Computed values

trigonal RuIr₃Te₈ [P3̄m1, No. 164] was studied in r²SCAN, where its formation energy per atom equals -0.25 eV/atom.
orthorhombic YNiSi₃ [Cmmm, No. 65] was studied in r²SCAN, where its formation energy per atom equals -0.71 eV/atom.
Within r²SCAN, trigonal GeSi₃O [P3, No. 143] is found to have a formation energy per atom of -0.79 eV/atom.
fergusonite yttrium orthotantalate [C2/c, No. 15] was studied in r²SCAN, where its formation energy per atom equals -3.56 eV/atom. Measurements on YTaO4 (C2/c) find a formation enthalpy of -2067 kJ/mol (powder, 298 K, oxide melt solution calorimetry).
Within r²SCAN, tetragonal CsY₃Ru₈Ge₄Si₂As₂ [P4mm, No. 99] is found to have a formation energy per atom of -0.64 eV/atom.
monoclinic Cs₂Sc₁₂Ge₃S₁₂ [C2/m, No. 12] was studied in r²SCAN, where its formation energy per atom equals -1.88 eV/atom.
rhombohedral Mn₃C₂ [R3̄c, No. 167] was studied in r²SCAN, where its formation energy per atom equals -0.01 eV/atom.
rhombohedral NdMg₂SbO₆ [R3̄, No. 148] was studied in r²SCAN, where its formation energy per atom equals -2.68 eV/atom.
tetragonal silver metaniobate [P4mm, No. 99] was studied in r2SCAN+rVV10, where its formation energy per atom equals -2.09 eV/atom.
Within SCAN, brownmillerite Sr₂MnAlO₅ is found to have a formation energy per atom of -2.96 eV/atom.
HgMo2Te4 [R-3m] was studied in r2SCAN+rVV10, where its formation energy per atom equals -0.24 eV/atom.
Within r²SCAN, Zr6ReZn5 [Cmmm] is found to have a formation energy per atom of -0.34 eV/atom.
cubic Fe₇Si [Pm3̄, No. 200] was studied in r²SCAN, where its formation energy per atom equals -0.05 eV/atom.
tetragonal Ba₂ZrSe₂S₂ [I4/mmm, No. 139] was studied in r²SCAN, where its formation energy per atom equals -2.06 eV/atom.
PdTa2O7 [C2/c] was studied in r²SCAN, where its formation energy per atom equals -2.27 eV/atom.
monoclinic NaLi₅Ni₆Sn₆ [P2₁/m, No. 11] was studied in r²SCAN, where its formation energy per atom equals -0.25 eV/atom.
Within r²SCAN, rhombohedral Th₁₃N₁₄ [R3̄m, No. 166] is found to have a formation energy per atom of -1.73 eV/atom.
Within r2SCAN+rVV10, triclinic Y₆Mg₃O₂N₂Se₆F₂ [P1̄, No. 2] is found to have a formation energy per atom of -2.57 eV/atom.
LaEuNi4 [F-43m] was studied in r²SCAN, where its formation energy per atom equals -0.21 eV/atom.
orthorhombic FeAl₇Ta₁₆O₄₈ [Cmmm, No. 65] was studied in r²SCAN, where its formation energy per atom equals -3.02 eV/atom.
tetragonal W₂MoGeSi₅ [I4mm, No. 107] was studied in r²SCAN, where its formation energy per atom equals -0.27 eV/atom.
orthorhombic NiGa₁₆Sn₇O₄₀ [Pmm2, No. 25] was studied in r2SCANh, where its formation energy per atom equals -1.87 eV/atom.
Within r2SCAN+U+rVV10, ilmenite-type manganese metagermanate is found to have a formation energy per atom of -2.00 eV/atom.
tetragonal Y₂Ge₂SCl [P4/nmm, No. 129] was studied in r2SCAN+rVV10, where its formation energy per atom equals -1.60 eV/atom.
Within r²SCAN, BaMn3Co8Si3P2 [P4/mmm] is found to have a formation energy per atom of -0.57 eV/atom.
Within r2SCAN+rVV10, orthorhombic NaLi₃TiTeSe₃ [P2₁2₁2₁, No. 19] is found to have a formation energy per atom of -1.27 eV/atom.
Within r²SCAN, tetragonal Sr₄Ca₉Cd₄O₁₇ [P4/mmm, No. 123] is found to have a formation energy per atom of -2.59 eV/atom.
Within r²SCAN, rhombohedral NbIr₃Zn₂ [R3̄m, No. 166] (nonmagnetic calculation) is found to have a formation energy per atom of -0.46 eV/atom.
Within r2SCAN+rVV10, orthorhombic InAl₃Sb₄ [Pmn2₁, No. 31] is found to have a formation energy per atom of -0.22 eV/atom.
Ti16Os16Ir16Ga15Ge [Fmm2] was studied in r²SCAN, where its formation energy per atom equals -0.69 eV/atom.
tetragonal AgHg₂BSe₄ [I4̄, No. 82] was studied in r2SCANh, where its formation energy per atom equals -0.21 eV/atom.
Within r²SCAN, trigonal Mn₂Cr₅SbO₁₂ [P3̄m1, No. 164] is found to have a formation energy per atom of -2.20 eV/atom.